DFT results

[vdW-DF3-opt2] berndtite (tin disulfide) [P3̄m1, #164]: volume = 23 Å³ per atom
[rev-vdW-DF2] W18O49 [P2/m]: enthalpy of formation = -2.3 eV atom⁻¹; vs lab value: formation enthalpy -13800 kJ/mol, or -2.13 eV/atom (monoclinic)
[r2SCAN-L] A15 Mo3Ga [Pm-3n]: volume = 15 Å³ per atom; vs lab value: volume 15.06 Å³/atom (30 K, diffraction)
[B3LYP] Ho-211 (BaHo₂CuO₅): volume = 14 Å³ per atom; vs lab value: volume 13.67 Å³/atom (diffraction)
[DFT-PBE] Nb3Br8 [R-3m] (remark: the highest of several in any direction): LO(Γ) frequency = 292 cm-1
[r2SCAN+D3] fcc nickel: elastic tensor component C33 = 324 GPa, elastic tensor component C44 = 156 GPa, elastic tensor component C66 = 156 GPa; vs lab value: C44 124.7 GPa (cubic, single crystal, 298 K)
[HSEsol] Ag₂MoI₄O₁₄ [C2/c, #15]: volume = 14 Å³ per atom; vs lab value: volume 14.80 Å³/atom (293 K, diffraction)
[optB86b-vdW] MnNi [P4/mmm, #123] (remark: in its own antiferromagnetic order): magnetization M = 0.0 μ_B/atom
[hybrid DFT (HSE06)] rutile ZnF2 [P42/mnm], on the r2SCAN structure (remark: on the structure from r²SCAN): high-frequency relative permittivity = 2.30
[DFT (LDA)] cuprous chromite (CuCrO₂) [R3̄m, #166]: bulk elastic modulus = 160 GPa; vs lab value: bulk modulus 156 GPa (delafossite, powder, 298 K, 3rd-order Birch-Murnaghan fit, high-pressure XRD)
[DFT-PBE] fluorite-type titanium hydride: volume = 7 Å³ per atom; vs lab value: volume 7.42 Å³/atom (diffraction)
[r2SCAN+D3] Cs2AgF4 [Cmce]: volume = 21 Å³ per atom; vs lab value: Cs2AgF4 (I4/mmm): volume 21.27 Å³/atom (diffraction)
[DFT-PBE] CoSb3 [Im-3]: polycrystalline shear modulus G = 57.9 GPa, E (polycrystalline average) = 141 GPa, orientation-averaged Poisson's ratio = 0.222, elastic tensor component C11 = 182 GPa, elastic tensor component C12 = 36.3 GPa, elastic tensor component C13 = 36.3 GPa; vs lab value: shear modulus 60 GPa (skutterudite, 298 K, 99% dense), Young's modulus 136 GPa (skutterudite, 298 K, 99% dense), Poisson's ratio 0.2 (skutterudite, 298 K, 99% dense)
[HSE06, corrected for spin-orbit coupling] C15 ScIr2 [Fd-3m]: enthalpy of formation = -0.8 eV atom⁻¹; vs lab value: formation enthalpy -198.9 kJ/mol, or -0.6872 eV/atom (powder, direct synthesis calorimetry)
[vdW-DF3-opt2] YAuGe [P63mc]: P-wave velocity = 4.06 km/s, transverse elastic wave velocity = 2.16 km/s, Debye temperature = 261 K; vs lab value: Debye temperature 289 K (calorimetric, T^3 term of the low-temperature specific heat)
[hybrid DFT (HSE06)] YGa [Cmcm]: enthalpy of formation = -0.7 eV atom⁻¹; vs lab value: formation enthalpy -140 kJ/mol (powder, high-temperature direct synthesis calorimetry)
[r2SCAN, corrected for spin-orbit coupling] Pb₂V₂O₅(SeO₃)₂ [P1̄, #2]: enthalpy of formation = -1.7 eV atom⁻¹
[r2SCANh] NiSO4 [Cmcm]: volume = 11 Å³ per atom; vs lab value: volume 10.68 Å³/atom (diffraction)
[r2SCAN+rVV10] NbAu₂ [P6/mmm, #191]: enthalpy of formation = -0.2 eV atom⁻¹
[hybrid DFT (HSE06)] YNiSi3 [Cmmm]: volume = 16 Å³ per atom; vs lab value: YNiSi3 (Amm2): volume 16.59 Å³/atom (diffraction)
[LAK] α-gallium nitride: polycrystalline shear modulus G = 118 GPa, E (polycrystalline average) = 291 GPa, orientation-averaged Poisson's ratio = 0.234, elastic tensor component C11 = 359 GPa, elastic tensor component C12 = 115 GPa, elastic tensor component C13 = 75.2 GPa; vs lab value: shear modulus 123 GPa (isotropic average of measured elastic constants), Young's modulus 305 GPa (hexagonal, Voigt average of measured single-crystal stiffnesses), Poisson's ratio 0.23 (biaxial strain, survey of literature data, x-ray lattice strain), C11 390 GPa (wurtzite, single crystal, bulk), C12 145 GPa (single crystal, 300 K), C13 106 GPa (single crystal, 300 K)
[hybrid DFT (HSE06)] PbTaSe₂ [P6̄m2, #187]: magnetization M = 0.0 μ_B/atom
[PBEsol, Reuss's bound at 300 K, on the crystal relaxed again in that] spinel cadmium chromium selenide [Fd3̄m, #227]: bulk elastic modulus = 73 GPa; vs lab value: bulk modulus 81 GPa (powder, 300 K, synchrotron XRD in helium)
[vdW-DF-cx] B1 potassium hydride: enthalpy of formation = -0.3 eV atom⁻¹; vs lab value: formation enthalpy -57.9 kJ/mol (NaCl type, 298 K)